First-principles data

DFT-r2SCAN gives BaIn2ZrSe6 in C2/c a density ρ of 5.07 g/cm3, an energy relative to competing phases of 95 meV per atom and an atomisation energy per atom of 4.03 eV atom⁻¹.
DFT-r2SCAN gives InS6Ti3 in P-31m, trigonal a magnetic moment per atom of 0.00 μ_B/atom.
r2SCAN+rVV10 gives ClF7Kr in P2_12_12_1, orthorhombic a magnetic moment per atom of 0.00 μ_B/atom.
r2SCAN+U predicts that the (001) surface of CaFe6O10 in P-1 (remark: may be polar) has a γ_surf of 1.30 J/m2.
DFT-r2SCAN predicts that AsFe2 in Amm2, orthorhombic has a computed band gap E_g of 0.00 eV. Experiment gives AsFe2 (P4/nmm) a band gap of 0 eV (metallic, no gap).
DFT-r2SCAN gives GeS4Sr2 in Fd-3m, cubic a magnetic moment per atom of 0.00 μ_B/atom.
r2SCAN+rVV10 gives a (10-1)-oriented Cr2SSe2 surface in P2_1/m, monoclinic a VBM depth below vacuum of 5.55 eV.
r2SCAN+U predicts that CaFe2O4-type LiMn2O4 has a max. atomic moment of 3.31 μ_B, a net magnetization of 1.22 T and a magnetic energy difference ΔE = E_other − E_FM (lowest-energy other order) of 3 meV per magnetic atom.
DFT-HSE06 gives CoCs3Fe3O8 in P1, triclinic a magnetic moment per atom of 1.33 μ_B/atom.
r2SCAN+rVV10 gives FeAlSb in P3m1 a mean atomic volume of 21.5 Å3/atom.
r2SCAN+rVV10 predicts that Rh3SbTe5 in Pnma, orthorhombic has a mean atomic volume of 23.5 Å3/atom.
DFT-HSE06 predicts that Ba3Nb2O12Tc2 in Pn-3m, cubic has a computed band gap E_g of 1.45 eV.
DFT-r2SCAN predicts that a (100)-oriented Be4Ga2Ge3N10Si surface in P2_1, monoclinic has a VBM depth below vacuum of 6.05 eV.
DFT-r2SCAN gives Cu2ZnCr8TiS16 in P-4m2 a mean atomic volume of 17.7 Å3/atom.
DFT-r2SCAN gives LaAl4Si3 in R-3 a density ρ of 3.27 g/cm3, an energy relative to competing phases of 108 meV per atom, an atomisation energy per atom of 4.22 eV atom⁻¹ and an electronic density of states at the Fermi level N(E_F) of 0.35 per eV per atom.
r2SCAN+rVV10 predicts that MgSbTe in P-3m1, trigonal has a magnetic moment per atom of 0.00 μ_B/atom.